Calculated properties

Crystal & Space group & System & Functional & Remark & Result & measured \\
\hline
HfW2TiO8 & Immm & - & PBEsol+DMFT & - & largest long-lived d-shell local moment in the paramagnetic state 0.048 μ_B; largest instantaneous d-shell magnetic moment 1.179 μ_B; quasiparticle mass enhancement factor m*/m$_{b}$ 1.023 & - \\
L10 CoPt & P4/mmm & Li dopant on a Pt site, 1 out of 16 & optPBE-vdW & - & near-Fermi-level density of states (DOS, window half-width ≈ 0.4 eV) 1.255 states/eV per atom; near-E$_{F}$ spin polarization -61.12 %; net spin magnetic moment per cell 35.05 μ_B; highest spin magnetic moment among all atomic sites 1.860 μ_B & - \\
tetragonal Rh-Ni-Al compound RhNi$_{3}$Al$_{4}$ & P4/mmm & - & PET-OMat-S (machine-learned potential) & - & lowest optical phonon frequency at Γ (imaginary shown as negative) 102.6 1/cm & - \\
rhombohedral Al$_{3}$PO$_{7}$ & R3m & neutral missing O atom (2-fold site), pure-element reservoirs, 33-atom supercell & PBEsol+D3 & doubtful: it includes the strain energy of another functional's geometry & energy of formation 4.62 eV & - \\
chalcopyrite CuGaSe$_{2}$ & - & - & r2SCAN+D3(BJ)-ATM & - & computed widest DOS gap near the Fermi level E$_{F}$ 0.622 eV; computed electronic gap between occupied and empty levels 0.622 eV & band gap 1.65 eV (chalcopyrite) \\
(100)-oriented tetragonal francium cadmium phosphide FrCdP surface & P4/nmm & 15.7-Å-thick slab & HSE & - & average nearest-neighbor distance 2.974 Å; distance between the top and bottom atomic planes of the slab 14.22 Å; minimum atomic pair distance r$_{min}$ 2.524 Å & - \\
tetragonal silver gallium oxide AgGaO$_{2}$ & I$\bar{4}$2d & - & SevenNet-l3i5 (machine-learned potential) & - & B$_{0}$ 104 GPa & AgGaO2 (3-layer polytype, R-3m): bulk modulus 169 GPa (powder, synchrotron XRD to 9.7 GPa) \\
hexagonal NbMoSe$_{2}$Te$_{2}$ & P$\bar{6}$m2 & Br dopant on a Te site, 1 out of 8 & DFT-LDA & doubtful: the cells may differ in a second way, such as a distortion that only some of them made, so their differences needn't come from the stated change & near-Fermi-level density of states (DOS, window half-width ≈ 0.4 eV) 0.403 states/eV per atom & - \\
orthorhombic ordered Zr$_{0.5}$Ti$_{0.5}$MoSi$_{2}$ & Pmm2 & Ta dopant on a Zr site, 1 out of 4 & optB88-vdW & - & near-Fermi-level density of states (DOS, window half-width ≈ 0.4 eV) 0.677 states/eV per atom & - \\
rhombohedral RbZn$_{2}$BO$_{3}$Cl$_{2}$ & R32 & Cd dopant on a Zn site, 7.14% Cd-doped & r2SCANh & - & computed widest DOS gap near the Fermi level E$_{F}$ 5.049 eV; computed electronic gap between occupied and empty levels 5.049 eV & undoped RbZn2BO3Cl2 (R32): optical gap 6.25 eV (UV absorption edge) \\
cubic Hf-Nb-Mn compound HfNbMn$_{2}$ & Fm$\bar{3}$m & - & DFT-LDA & doubtful: it includes the strain energy of another functional's geometry & formation energy per atom -0.15 eV/atom & - \\
fluorite-type PtAl2 & Fm-3m & Cu substituting for Al, 1 in 16 & GGA-PBEsol & - & near-Fermi-level density of states (DOS, window half-width ≈ 0.4 eV) 0.401 states/eV per atom & - \\
In4GaPSb4 & Cm & - & BEEF-vdW & doubtful: it includes the strain energy of another functional's geometry & formation energy per atom -0.11 eV/atom & - \\
Sc4PdGa3 & P4/mmm & (110) surface, 9.4 Å film & HSE & doubtful: the k-mesh, or the interpolation on it, may be too coarse & E$_{vac}$ − E$_{F}$ 3.88 eV & - \\
Po3Bi2 & R-3m & sheet, 3 layers & r2SCAN+D4 & - & VBM depth below vacuum 4.82 eV & - \\
hexagonal strontium copper arsenide SrCuAs & P$\bar{6}$m2 & - & PET-MAD-S 1.6 (machine-learned potential) & - & B$_{0}$ 58 GPa & - \\
Zr2CoS4 & Cm & - & HSE & - & computed energy band gap 0.00 eV & - \\
hexagonal Pt-Ag compound PtAg$_{5}$ & P$\bar{6}$2m & - & HSE & - & near-Fermi-level density of states (DOS, window half-width ≈ 0.2 eV) 0.234 states/eV per atom & - \\
rhombohedral Cs-Na-Bi compound CsNa$_{2}$Bi & R$\bar{3}$m & neutral missing Na atom, cell size N$_{atoms}$ = 32 & HSE & doubtful & net spin magnetic moment per cell 0.000 μ_B; highest spin magnetic moment among all atomic sites 0.000 μ_B & - \\
(110)-oriented tetragonal Nb-Ru-Rh-Al compound NbRu$_{2}$RhAl$_{2}$ surface & P4mm & 4.3-Å-thick slab & r2SCAN+SOC & - & near-Fermi-level density of states (DOS, window half-width ≈ 0.2 eV) 0.817 states/eV per atom & - \\
LiIO3 & P63 & (10-10) surface, 9.4 Å film & HSE06@PBE & - & VBM depth below vacuum 7.55 eV & - \\
orthorhombic Ru-Co-Al compound Ru$_{2}$CoAl$_{3}$ & Fmmm & - & DFT-LDA & doubtful & near-Fermi-level density of states (DOS, window half-width ≈ 0.4 eV) 0.707 states/eV per atom & - \\
cubic yttrium oxide Y$_{4}$O & Pm$\bar{3}$m & - & DFT-LDA & - & near-Fermi-level density of states (DOS, window half-width ≈ 0.4 eV) 1.180 states/eV per atom & - \\
tetragonal calcium palladium phosphide CaPd$_{4}$P$_{2}$ & P4$_{2}$/mnm & - & GGA-PBEsol & without LO-TO splitting & ω$_{max}$(Γ) 326 1/cm & - \\
cubic ordered NaBr$_{0.25}$I$_{0.75}$ & Pm$\bar{3}$m & neutral missing Br atom, pure-element reservoirs, 32-atom supercell & r2SCAN+rVV10 & doubtful: it includes the strain energy of another functional's geometry & energy of formation 4.63 eV & - \\
rhombohedral magnesium gallium oxide Mg$_{3}$Ga$_{2}$O$_{6}$ & R3m & neutral missing Mg atom (site 1 of 3), cell size N$_{atoms}$ = 33 & r²SCAN & - & average outward breathing displacement of the defect's nearest neighbours 0.152 Å; maximum atomic displacement in the host lattice 0.171 Å & - \\
orthorhombic Ti$_{3}$Pt$_{2}$PdZn$_{2}$Al & Amm2 & - & r2SCAN+SOC & doubtful: it includes the strain energy of another functional's geometry & formation energy per atom -0.76 eV/atom & - \\
rhombohedral Ba-Pt-Pd-Au compound Ba$_{6}$Pt$_{2}$PdAu & R3 & Mn dopant on a Pt site (site 1 of 2), 1 out of 6 & WC & - & near-Fermi-level density of states (DOS, window half-width ≈ 0.4 eV) 0.669 states/eV per atom; near-E$_{F}$ spin polarization -15.35 %; net spin magnetic moment per cell 4.462 μ_B; highest spin magnetic moment among all atomic sites 4.424 μ_B & - \\
bismuth aluminum oxide BiAlO$_{3}$ & - & (100) surface slab, around 8 Å in thickness, indices relative to the ordered structure's axes, outermost Bi exchanged for Sc & GGA-PBEsol & - & VBM depth below vacuum 5.96 eV & - \\
L12 VPd$_{3}$ & - & Al dopant on a Pd site, 1 out of 24 & GGA-PBEsol & - & energy of substitution -0.97 eV & - \\
trigonal hafnium zirconium niobium sulfide Hf$_{2}$Zr$_{2}$NbS$_{10}$ & P$\bar{3}$m1 & neutral missing Hf atom, cell size N$_{atoms}$ = 45 & r2SCAN+D3(BJ) & - & average outward breathing displacement of the defect's nearest neighbours -0.252 Å; maximum atomic displacement in the host lattice 0.927 Å & - \\
(100)-oriented orthorhombic ordered Zr$_{0.5}$Ti$_{0.5}$AsTe surface & Imm2 & 5.4-Å-thick slab & HSE & - & computed energy band gap 0.00 eV & - \\